* CaTe2O5 [P2_1/c]: r2SCAN+D3 (remark: of the electrons alone, at long wavelengths) n 1.91, Δn 0.163
* bismuth magnesium vanadium oxide (BiMg2VO6) [Pnma]: revPBE+D3 (remark: of the electrons alone, at long wavelengths) n 2.01, Δn 0.156
* wolframite-type MnMoO4 [P2/c], crystal structure from r2SCAN with D4 dispersion: hybrid DFT (HSE06) (remark: on the structure from r²SCAN+D4, of the electrons alone, at long wavelengths) n 2.51, Δn 0.285 [experiment: MnMoO4 (C2/m): refractive index = 2.11 (mean index, strongly birefringent)]
* siderite (FeCO3), crystal structure from r2SCAN with D4 dispersion: hybrid DFT (HSE06) (remark: on the structure from r²SCAN+D4, of the electrons alone, at long wavelengths) n 1.80, Δn 0.226 [experiment: refractive index = 1.79 (siderite, at 589 nm, mean of principal indices), size of the birefringence = 0.24 (siderite, at 589 nm)]
* wurtzite CdSe, geometry: r2SCAN-rVV10: DFT (r2SCAN) (remark: of the electrons alone, at long wavelengths) n 2.52, Δn 0.0166 [experiment: refractive index = 2.42 (wavelength above 8 um), size of the birefringence = 0.019 (single crystal, positive (ne > no))]
* KVO3 [Pbcm]: PBE+U (remark: of the electrons alone, at long wavelengths) n 1.77, Δn 0.137 [experiment: refractive index = 1.842 (at 589 nm, middle principal value), size of the birefringence = 0.142]
* barium magnesium fluoride (BaMgF4) [Cmc2_1]: HSEsol (remark: of the electrons alone, at long wavelengths) n 1.48, Δn 0.0291 [experiment: refractive index = 1.439 (at 1060 nm, least principal value)]
* BN [F-43m]: BLYP (remark: of the electrons alone, at long wavelengths) n 2.13, Δn 0.000 [experiment: refractive index = 2.097 (cubic, at 712.5 nm, 300 K); BN (hexagonal layered (hBN), P63/mmc): size of the birefringence = 0.9 (single crystal, at 250 nm, optically negative, imaging spectroscopic ellipsometry)]
* wurtzite GaN [P6_3mc]: BLYP (remark: of the electrons alone, at long wavelengths) n 2.47, Δn 0.0363 [experiment: refractive index = 2.3 (wurtzite, at 1550 nm)]
* calcite CaCO3: HSEsol (remark: of the electrons alone, at long wavelengths) n 1.60, Δn 0.162 [experiment: refractive index = 1.6 (calcite, approximate), size of the birefringence = 0.172 (calcite, at 589 nm)]
* α-NbO2, single point on the r2SCAN geometry: DFT-PBEsol (remark: on the structure from r²SCAN, of the electrons alone, at long wavelengths) n 3.69, Δn 0.336
* Ba2YTaO6 [Fm-3m]: BLYP (remark: of the electrons alone, at long wavelengths) n 2.11, Δn 0.000
* perovskite KCoF3: PBE+U (remark: of the electrons alone, at long wavelengths) n 1.57, Δn 0.000 [experiment: refractive index = 1.475 (at 589 nm)]
* perovskite BaZrS3: RPBE (remark: of the electrons alone, at long wavelengths) n 3.01, Δn 0.0305
* alpha-KNO3 [Pnma]: PBE+D3 (remark: of the electrons alone, at long wavelengths) n 1.45, Δn 0.172 [experiment: refractive index = 1.335 (at 589 nm, lower of two listed indices), size of the birefringence = 0.172 (niter, single crystal, at 589 nm)]
* T′-Nd2CuO4, single point on the r2SCAN geometry: r2SCAN with independent particles and HSE06's gap, at 589 nm n 2.43, Δn 0.636